Computed values

Crystal	Symmetry	System	Method	Remark	Result	measured
Ta3FeS6	P6322	ε_[0001] = -1%, uniaxial	DFT-PBEsol	-	DOS within ~0.4 eV of E_F 0.362 states/eV per atom; near-E_F spin polarization 2.45 %; largest local magnetic moment (spin contribution) 0.342 μB; strain energy 1.013 meV atom⁻¹; uniaxial normal stress (compression negative) -1.885 GPa	-
Ta2N2PBr	Pc	-	optB88-vdW	-	DOS within ~0.4 eV of E_F 0.363 states/eV per atom	-
LaPb2TaO6	Amm2	-	DFT-PBE	-	calculated lowest direct band-gap energy E_dir 2.885 eV	-
wurtzite silicon carbide	-	-	GW (G₀W₀@PBE)	-	calculated lowest direct band-gap energy E_dir 4.996 eV	SiC (cubic, F-43m): smallest direct gap 6.0 eV (300 K)
B2 ScAl	-	+4.5% biaxial strain parallel to (111)	DFT-r2SCAN	-	average volume per atom 21 A^3/atom	-
ordered AlSb0.75P0.25	P-43m	ε_[111] = +1%, uniaxial	GLLB-SC	doubtful	electron band mass 0.30 m₀	-
ordered PbHf0.5Ti0.5O3	P4mm	+1.6% biaxial strain parallel to (110)	DFT-PBEsol	-	directional harmonic mean hole mass ⟨1/m_h*⟩⁻¹ 0.505 m₀; strain energy 4.144 meV atom⁻¹; average in-plane stress (tensile positive) 3.250 GPa	-
Ir	Im-3m	-	DFT-PBEsol	-	average volume per atom 15 A^3/atom	Ir (Fm-3m): volume 14.15 Å³/atom (diffraction)
AgAuTe	Cmcm	-	PET-OMat-S+D3(BJ) (machine-learned potential)	doubtful: it relaxed to a cell whose proportions differ from the given one's by over 8%	average volume per atom 24 A^3/atom	-
PdPTe	Cm	-1% uniaxial strain along [100]	DFT (LDA)	-	unit-cell parameter a 6.838 Å; b lattice parameter 3.646 Å; c 4.622 Å; D_calc 7.653 g/cm³; mean nearest-neighbour (NN) spacing 2.458 Å; d_min(Te–first shell) 2.627 Å	-
AuCuSnBi	P3m1	-	DFT-PBE	-	unit-cell parameter a 4.445 Å; c 5.372 Å; D_calc 10.63 g/cm³; mean nearest-neighbour (NN) spacing 2.738 Å	-
Ni6GeSi5	Pmm2	-3.6% biaxial strain parallel to (001)	DFT-PBEsol	doubtful	strain energy 30.75 meV atom⁻¹	-
SrY2CoO5	Immm	+1.2% biaxial strain parallel to (001)	DFT-PBEsol	doubtful: the k-mesh, or the interpolation on it, may be too coarse	largest local magnetic moment (spin contribution) 1.719 μB	-
GaAlO3	R3c	at 5 GPa	HSE06@PBE	-	calculated E_gap 5.9 eV	GaAlO3 (alloy, R-3c): band gap 6.45 eV (film, XPS energy-loss onset)
GdCo4C	P6/mmm	-	PBE+U	-	net spin moment 0.7 Bohr magnetons per atom	-
Sr2Zr2O3Se3	Pmmm	-	DFT-PBE	-	enthalpy of formation -2.2 eV atom⁻¹	-
TiSiC2	P63mc	-	DFT-PBE	-	enthalpy of formation -0.2 eV atom⁻¹	-
ordered Mg0.5Zn0.5B2C2	P2/m	-	HSE06@PBE	-	calculated lowest direct band-gap energy E_dir 1.801 eV	-
Sr2BiNbO6	Pmm2	-	HSE06@PBE	-	calculated lowest direct band-gap energy E_dir 3.271 eV	-
Cs2AgYBr6	P4/mmm	-	PET-OMat-S (machine-learned potential)	-	Hill-averaged shear modulus G_H 6.32 GPa; polycrystalline Young's modulus (Hill) 16.43 GPa; elastic constant C11 44.41 GPa; elastic constant C12 10.71 GPa; elastic constant C13 6.57 GPa; elastic constant C33 12.12 GPa	-
ordered In0.5Al0.5N	P3m1	-	DFT (LDA)	-	calculated E_gap 0.7 eV	In0.5Al0.5N (alloy, wurtzite, P63mc): optical gap 2.56 eV (film, sputtered on sapphire, degenerate n-type 10^20-10^21 cm-3, Burstein-Moss shifted)
hexagonal LaCl3	P63/m	-0.8% biaxial strain in the (0001) plane	DFT (LDA)	-	average volume per atom 25 A^3/atom	-
Ru2NiSi6	I4/mmm	-	PET-OMat-S (machine-learned potential)	-	B_0 164 GPa	-
RuCo2Si6	Immm	-	PW91	-	average volume per atom 14 A^3/atom	-
HfNbN2	P-6m2	-	DFT-r2SCAN	without LO-TO splitting	highest Γ-point phonon frequency 639 cm⁻¹	-
θ-CuGa2	-	-2.25% biaxial strain parallel to (001)	MACE-MPA-0 (machine-learned potential)	without LO-TO splitting	highest Γ-point phonon frequency 198 cm⁻¹	-
ScInAlN3	P3m1	-	DFT-HSE06	-	calculated lowest direct band-gap energy E_dir 3.582 eV	-
TbYAl4	P6/mmm	+1.2% biaxial strain parallel to (11-20)	MACE-MPA-0 (machine-learned potential)	-	average volume per atom 21 A^3/atom	-
ZrTa2C3	P-3m1	-	LAK	doubtful: it includes the strain energy of another functional's geometry	enthalpy of formation -0.8 eV atom⁻¹	-
ordered Zr0.5Ti0.5WSi2	Pmm2	-	DFT (LDA)	doubtful: it includes the strain energy of another functional's geometry	enthalpy of formation -0.3 eV atom⁻¹	-
CaF2-type nickel disilicide	-	-	DFT (LDA)	-	lowest optical phonon frequency at Γ (imaginary shown as negative) 319.2 cm⁻¹	-
In4P2NSb	R3m	-	DFT-PBEsol	-	average volume per atom 25 A^3/atom	-